First-principles data

Q: What does DFT (r2SCAN) give for NaSCN in Pnma?
A: The volume is 19 Å³/atom.
Experiment gives it a volume of 19.36 Å³/atom (diffraction).

Q: What does AFQMC on cohesion (against r2SCAN) give for wurtzite-derived magnesium germanium nitride?
A: The correction by AFQMC to the cohesive energy is 0.05 eV per atom.

Task: estimate the r2SCAN+rVV10 result for S3SbSc in Pnma.
Answer: bulk modulus 39 GPa

Q: What does a learned potential, Reuss's bound at 300 K, on a structure that the potential relaxed and DFT didn't give for L21 AlAu2Sc?
A: The Reuss bulk modulus at 300 K by a learned potential is 126.6 GPa.

Q: What does r2SCAN+rVV10 give for Hg3Bi4Sb2 in P-3m1?
A: The volume is 31 Å³/atom.

Task: estimate the r2SCAN+rVV10 result for Ra2IrO5 in Pnma.
Answer: largest atomic moment 1.00 μB, magnetisation 0.00 T and lead of parallel spins over the best other order -70 meV per magnetic atom

Task: estimate the DFT (r2SCAN) result for rankinite (tricalcium disilicate).
Answer: density 2.98 g/cm³, energy above competing phases 5 meV/atom and cohesive energy 6.26 eV/atom
Experimentally, it has a density of 2.988 g/cm³ (298 K).

Task: estimate the DFT (r2SCAN) result for Rh2ScSn2 in Pmmn.
Answer: calculated band gap 0.0 eV